DFT results

At the DFT (PBE) level, CSiO4 [#166] shows a volume of 13.6 Å³/atom.
According to HSE06@PBE, a sheet of Hf4Se3S5 (+2.4% biaxial strain in its plane) has an ionization energy of 6.54 eV.
According to DFT (PBE), the scandium indium gallium nitride Sc2In3GaN6 [#99] has a lattice constant a of 3.249 Å, a lattice constant c of 13.76 Å, a density of 6.724 g/cm³ and a mean distance to the nearest neighbour of 2.214 Å.
According to DFT (PBEsol), TiNbCN [#160] has a volume of 10.2 Å³/atom.
At the PBE0@PBE level, SnSi3C4 [#215] (uniaxially strained by -1% along [111]) (remark: doubtful: the k-points may have missed a band edge, or a crossing of bands) shows a calculated band gap of 3.10 eV.
At the RPBE level, the tantalum titanium silicide TaTi3Si4 [#47] (at 1.5 GPa) shows a density of states within about 0.2 eV of the Fermi level of 0.591 states/eV per atom.
At the MACE-MPA-0 (machine-learned potential) level, the cobalt platinum silicide Co2PtSi6 [#164] shows a shear modulus (Hill average) of 48.85 GPa, a Young's modulus (Hill average) of 133.9 GPa, an elastic constant C11 of 245.6 GPa, an elastic constant C12 of 130.0 GPa, an elastic constant C13 of 137.0 GPa and an elastic constant C33 of 259.1 GPa.
At the HSEsol level, Janus SnSSe [#156] shows a calculated band gap of 1.40 eV. As measured, SnSSe (alloy, P-3m1) has a band gap of 1.59 eV (nanostructure, diffuse reflectance).
According to rigid-ion Morse (force field), BaSrZr2O6 [Imm2] (+2.4% uniaxial strain along [001]) has a volume of 14.7 Å³/atom.
At the r2SCAN+D3(BJ) level, Al3PAs2 [#156] shows a mean electron mass of 0.33 m_e.
At the PBE+D3(BJ) level, Mo4S3Te5 [#6] shows a lattice constant a of 5.769 Å, a lattice constant b of 3.354 Å, a lattice constant c of 13.52 Å, a density of 7.100 g/cm³, a mean distance to the nearest neighbour of 2.528 Å and a β of the conventional cell of 92.05 °.
According to vdW-DF, the tantalum platinum selenide TaPtSe4 [#10] (at 2 GPa) has a volume of 23.9 Å³/atom.
At the r2SCAN meta-GGA level, In4TeSe2S [#160] shows a calculated smallest direct gap of 0.618 eV.
According to DFT (PBE), Ho2CoGa10 [I4/mmm] has a lattice constant a of 4.217 Å and a lattice constant c of 27.53 Å.
At the PBE+D3(BJ) level, Ga4TeSe2S [#156] shows a lowest optical phonon at the zone centre (negative if imaginary) of 19.84 cm⁻¹.
According to revPBE, the tantalum nitride TaN [#189] has a density of states within about 0.2 eV of the Fermi level of 0.093 states/eV per atom.